{"compound": "BaSr4O5", "space_group": "C2/m", "method": "PBE0", "remark": "without LO-TO splitting", "top zone-centre optical mode [cm⁻¹]": 415}
{"compound": "CaIn2O4", "space_group": "Pnma", "method": "r2SCANh", "remark": "without LO-TO splitting", "top zone-centre optical mode [cm⁻¹]": 670}
{"compound": "CaLaCrTiO6", "space_group": "Cm", "method": "DFT (r2SCAN)", "remark": "without LO-TO splitting", "top zone-centre optical mode [cm⁻¹]": 773}
{"compound": "Al2SiSe", "space_group": "I-42d", "method": "r2SCANh", "remark": "without LO-TO splitting", "top zone-centre optical mode [cm⁻¹]": 480}
{"compound": "rhombohedral aluminum carbide", "space_group": "R-3m", "method": "hybrid DFT (HSE06)", "remark": "without LO-TO splitting", "top zone-centre optical mode [cm⁻¹]": 890, "expt.": "highest zone-centre phonon 864.4 cm⁻¹ (powder, Raman)"}
{"compound": "Sr5V3O13", "space_group": "P63/m", "method": "DFT (r2SCAN)", "remark": "without LO-TO splitting", "top zone-centre optical mode [cm⁻¹]": 903}
{"compound": "α-vanadium pentoxide", "method": "r2SCAN+U", "remark": "without LO-TO splitting", "top zone-centre optical mode [cm⁻¹]": 1054, "expt.": "highest zone-centre phonon 992 cm⁻¹ (Raman spectroscopy)"}
{"compound": "BaMn2O4", "space_group": "Pbcm", "method": "r2SCAN+U", "remark": "without LO-TO splitting", "top zone-centre optical mode [cm⁻¹]": 703}
{"compound": "antifluorite rubidium telluride", "space_group": "Fm-3m", "method": "HSEsol", "remark": "without LO-TO splitting", "top zone-centre optical mode [cm⁻¹]": 85}
{"compound": "LuWO4", "space_group": "P-1", "method": "r2SCAN+U", "remark": "without LO-TO splitting", "top zone-centre optical mode [cm⁻¹]": 839}
{"compound": "SrSmCoO4", "space_group": "I4mm", "method": "r2SCAN+U", "remark": "without LO-TO splitting", "top zone-centre optical mode [cm⁻¹]": 635}
{"compound": "thortveitite-type Ca2As2O7", "space_group": "C2/m", "method": "hybrid DFT (HSE06)", "remark": "without LO-TO splitting", "top zone-centre optical mode [cm⁻¹]": 958}
{"compound": "magnesium metavanadate", "space_group": "C2/c", "method": "r2SCAN+U", "remark": "without LO-TO splitting", "top zone-centre optical mode [cm⁻¹]": 993, "expt.": "MgV2O6 (C2/m): highest zone-centre phonon 925 cm⁻¹ (powder, Raman)"}
{"compound": "Na3GaS3", "space_group": "P21/c", "method": "DFT (r2SCAN)", "remark": "without LO-TO splitting", "top zone-centre optical mode [cm⁻¹]": 395}
{"compound": "Ga2Si2O7", "space_group": "P21/c", "method": "DFT (r2SCAN)", "remark": "without LO-TO splitting", "top zone-centre optical mode [cm⁻¹]": 1196}
{"compound": "chalcopyrite zinc silicon phosphide", "method": "r2SCANh", "remark": "without LO-TO splitting", "top zone-centre optical mode [cm⁻¹]": 496, "expt.": "highest zone-centre phonon 494 cm⁻¹ (optical phonon spectroscopy)"}